Calculated properties

crystal	space group	system	lab value	theory	remark	B0 [GPa]
NaCrS2	No. 164	fixed NaRhS2 cell	-	r²SCAN	-	70
CeNF	No. 166	-	-	PBEsol	-	134
spinel-type Li2MoO4	-	-	-	vdW-DF-C09	-	73
CoAgAl2	Fm-3m	-	-	PET-OMat-S (machine-learned potential)	-	129
SnCd4S3Se2	No. 12	-	-	PET-OMat-S (machine-learned potential)	-	59
NaLiSnF6	No. 149	-	-	PET-OMat-S (machine-learned potential)	-	48
Ca2TaCo4Si3	No. 115	-	-	SevenNet-0 (machine-learned potential)	-	122
Au5Cu3	No. 107	-	-	PBEsol	-	171
Hf2V3Rh	R-3m	-	-	r²SCAN	-	184
CoPO	P213	-	-	r²SCAN	-	182
ordered Cs0.5Rb1.5PBr5	No. 25	-	-	PET-MAD-S 1.6 (machine-learned potential)	-	11
Nb	-	-	bulk modulus = 170 GPa (polycrystal, 293 K)	CHGNet 0.3.0 (machine-learned potential)	-	132
RbAlBiH	P3m1	-	-	MACE-MPA-0 (machine-learned potential)	-	21
Ni12AlAs3	No. 123	-	-	r²SCAN	-	205
Mo3Ru4Ti	I4/mmm	-	-	r²SCAN	-	267
MoCr4Mg	No. 216	-	-	r²SCAN	-	213
Pd3Se2	No. 155	-	-	r²SCAN	-	98
W2RuAg	No. 123	-	-	r²SCAN	-	275
MgRuNi2C	P4/mmm	-	-	MACE-MPA-0 (machine-learned potential)	-	174
VMnIrNi	No. 47	-	-	PBEsol	doubtful	242
Ba2CaRu3O9	No. 166	-	-	SevenNet-l3i5 (machine-learned potential)	-	106
CaB6	No. 221	fixed BaB6 cell	unstrained CaB6 (Pm-3m): bulk modulus = 170 GPa (powder, synchrotron XRD in a diamond anvil cell at room temperature)	PBEsol	-	113
MgZrCoIn	F-43m	on the lattice of MgZrIrIn	-	optB86b-vdW	-	85
Mn3FeNi4	P2/m	-	-	PET-OMat-S (machine-learned potential)	-	147